DFT results

At the PET-MAD-S 1.6 (machine-learned potential) level, rutile-type SiO2 shows an atomic volume of 7.8 A^3/atom. Measurements on SiO2 (P42/mnm) find a volume of 7.75 Å³/atom (diffraction).

According to DFT (LDA), Sn2Si3Ge5 (space group Imm2) (+3% uniaxial strain along [010]) has an atomic volume of 23.4 A^3/atom.

According to DFT (PBE), ordered Sn0.125Ge0.625Si0.25 (space group R3m) (-1.5% biaxial strain in the (0001) plane) has an atomic volume of 23.8 A^3/atom.

According to PET-OMAD-S (machine-learned potential), Y2AlP3 (space group P-6m2) has an atomic volume of 20.4 A^3/atom.

According to DFT (PBE), NbSiC2 (space group P3m1) has an atomic volume of 12.4 A^3/atom.

At the SevenNet-0 (machine-learned potential) level, Ba3Ga3Si2NbO14 (space group P321) shows an atomic volume of 14.8 A^3/atom.

According to DFT (PBE), RuNiAl2 (space group Fm-3m) has an atomic volume of 12.8 A^3/atom.

At the DFT (r2SCAN) level, Na3NbO8 (space group I-42m) shows an atomic volume of 12.2 A^3/atom.

According to PET-OMat-S+D3(BJ) (machine-learned potential), γ-GaSe has an atomic volume of 24.5 A^3/atom. Experiment gives GaSe (P63/mmc) a volume of 24.13 Å³/atom (diffraction).

At the DFT (r2SCAN) level, Lu8Te (space group P-62m) shows an atomic volume of 28.4 A^3/atom. When it is measured, the volume is 28.74 Å³/atom (diffraction).

At the GFN1-xTB (tight binding) level, ordered Si0.5Ge0.5 (space group P-6m2) (at 1.5 GPa) shows an atomic volume of 22.6 A^3/atom.

According to PBE+D3(BJ), Nb2PAsS6 (space group Cm) has an atomic volume of 19.6 A^3/atom.

According to DFT (PBE), wurtzite InSb (space group P63mc) has an atomic volume of 36.2 A^3/atom. In the lab, InSb (F-43m) shows a volume of 33.98 Å³/atom (diffraction).

According to DFT (r2SCAN), SrAl2B2O7 (space group R32) has an atomic volume of 14.0 A^3/atom. In the lab, it shows a volume of 13.84 Å³/atom (diffraction).

According to DFT (r2SCAN), Ag2V3S6Te (space group P-62m) has an atomic volume of 17.7 A^3/atom. In experiments on Ag2V3S6Te (P-62m), the volume is 17.74 Å³/atom (293 K, diffraction).

According to PBE+SOC, ordered PbS0.5Se0.5 (space group R-3m) (at 2 GPa) has an atomic volume of 27.2 A^3/atom.

According to PET-OMat-S+D3(BJ) (machine-learned potential), alpha-Si3N4 (space group P31c) has an atomic volume of 10.5 A^3/atom. Measurements on Si3N4 (P31c) find a volume of 10.49 Å³/atom (diffraction).

At the PET-MAD-S 1.6 (machine-learned potential) level, Mo2Zr2C3N (space group R-3m) shows an atomic volume of 11.6 A^3/atom.

At the DFT (r2SCAN) level, Li2CoCl4 (space group Cmmm) (+1.6% uniaxial strain along [100]) shows an atomic volume of 19.0 A^3/atom.

At the MS2 level, TiSiO4 (space group P2/c) (at 4 GPa) shows an atomic volume of 9.8 A^3/atom.

At the DFT (PBEsol) level, LaH2F (space group P6/mmm) (+1% uniaxial strain along [11-20]) shows an atomic volume of 17.2 A^3/atom.

At the DFT (PBE) level, ScGe2TaO6 (space group Fm-3m) (at 4.5 GPa) shows an atomic volume of 12.8 A^3/atom.

At the DFT (PBE) level, NbNiSi4 (space group F222) shows an atomic volume of 13.9 A^3/atom.

According to MEAM (force field), MnCoNi6 (space group P4/mmm) has an atomic volume of 11.1 A^3/atom.